Calculated properties

At the PBEsol level, SiGeN$_2$O in Cm (2 + 2 superlattice) shows a theoretical energy gap of 3.1 eV.
At the revPBE level, Sc2PBi in R-3m shows a theoretical energy gap of 0.0 eV.
According to PBE+D3(BJ), WS$_2$ in P6$_3$/mmc has a theoretical energy gap of 0.9 eV. In the lab, WS2 (P63/mmc) shows a band gap of 1.35 eV (layer-type).
According to r2SCAN, rock-salt ZnS in Fm-3m (remark: doubtful: the gap is so narrow that the bands may be crossed or inverted) has a theoretical energy gap of 0.1 eV. In the lab, ZnS (phase not stated) shows a band gap of 3.67 eV (bulk).
At the HSE06 level, AlScB$_2$N$_4$ in P3m1 (2 + 2 superlattice) shows a theoretical energy gap of 2.8 eV.
At the PBE level, GaAlY$_4$N$_6$ in P$\bar{3}$m1 (2 + 2 superlattice) shows a theoretical energy gap of 0.7 eV.
At the LDA level, Ge4S2TeSe in Pm (1 + 1 superlattice) shows a theoretical energy gap of 0.2 eV.
At the HSE06 level, a freestanding sheet of Cd$_2$PCl (two layers, parallel, Cd over Cd) shows a theoretical energy gap of 0.3 eV.
At the PBEsol level, Y$_3$SiGeF in P$\bar{4}$m2 (2 + 2 superlattice) shows a theoretical energy gap of 0.0 eV.
At the HSE03 level, a freestanding sheet of BiSbSeTe$_2$ (two layers, parallel, Te over Sb) shows a theoretical energy gap of 0.8 eV.
According to HSE06@PBE, Y$_2$LuLaO$_6$ in P3m1 (2 + 2 superlattice) has a theoretical energy gap of 5.6 eV.
According to revPBE+D3(BJ), Ga$_4$N$_2$PAs in Pm has a theoretical energy gap of 0.0 eV.
At the PBEsol level, Ga$_2$InAlAs$_4$ in P$\bar{4}$m2 (2 + 2 superlattice) shows a theoretical energy gap of 0.3 eV.
At the HSE06@PBE level, a freestanding sheet of GaInS$_2$ shows a theoretical energy gap of 2.8 eV.
According to PBE, cubic MoZnSr$_2$O$_6$ has a theoretical energy gap of 2.0 eV. In the lab, MoZnSr2O6 (I4/m) shows a band gap of 2.7 eV (powder, diffuse reflectance).
According to PBEsol, Al$_2$YGe$_2$ in P$\bar{3}$m1 has a theoretical energy gap of 0.0 eV.
At the r2SCAN+D3(BJ) level, Ga$_3$In$_3$P$_2$As$_2$Sb$_2$ in Pmn2$_1$ (2 + 2 superlattice) shows a theoretical energy gap of 0.2 eV.
According to HSE06, a freestanding sheet of InS (two layers, turned 180°, S over In) has a theoretical energy gap of 2.3 eV.
At the HSE06@PBE level, Zn4TeSSe2 in P3m1 (3 + 3 superlattice) shows a theoretical energy gap of 1.2 eV.
According to r2SCAN, HgCdS$_2$ in P3m1 (1 + 1 superlattice) has a theoretical energy gap of 0.5 eV.
At the WC level, Ba3SrBi2 in Immm shows a theoretical energy gap of 0.0 eV.
According to r2SCAN, HfSnCl8 in P-1 (2 + 2 superlattice) has a theoretical energy gap of 3.0 eV.
At the HSE06@PBE level, NbYO$_4$ in I$\bar{4}$m2 shows a theoretical energy gap of 3.9 eV. Experimentally, NbYO4 (C2/c) has a band gap of 4.1 eV.
At the PBEsol level, Ag$_2$Na$_2$TeSe in P4/nmm (2 + 2 superlattice) (remark: doubtful: the gap is so narrow that the bands may be crossed or inverted) shows a theoretical energy gap of 0.1 eV.
At the PBE0@PBE level, GaBP$_2$ in P3m1 shows a theoretical energy gap of 1.7 eV.
According to LDA, NiPtSiGe in Pm (1 + 1 superlattice) has a theoretical energy gap of 0.0 eV.
According to PBE, Pb2CSn in P3m1 has a theoretical energy gap of 0.0 eV.
According to LDA, a sheet of CdI2 (two layers, parallel, I over a deeper I) has a theoretical energy gap of 2.3 eV.
According to HSEsol, a freestanding sheet of Bi$_2$Te$_3$ (two layers, parallel, Te over Te) has a theoretical energy gap of 1.2 eV.
According to HSE06@PBE, Cd3STeSe in Pmm2 (1 + 1 superlattice) has a theoretical energy gap of 1.2 eV.
At the HSEsol level, a sheet of MgCl2 (two layers, parallel, Cl over Cl) shows a theoretical energy gap of 7.2 eV.
According to PBE, Na$_2$SiO$_3$ in Cmc2$_1$ has a theoretical energy gap of 4.3 eV.